- CClN in Pmmn, at 1.5 GPa: rVV10 volume 17 Å³/atom; vs expt.: CClN (Pmmn) at ambient pressure: volume = 21.63 Å³/atom (diffraction)
- PbAg2GeO4 in I222, no. 23, pressurized to 4 GPa: SCAN volume 14 Å³/atom
- TaWB in P4/mbm, no. 127: MACE-MPA-0 (machine-learned potential) volume 13 Å³/atom
- RuCo3NiAg3 in P1, no. 1, P1 configuration, 47% heteroatomic pairs: MACE-MPA-0 (machine-learned potential) volume 14 Å³/atom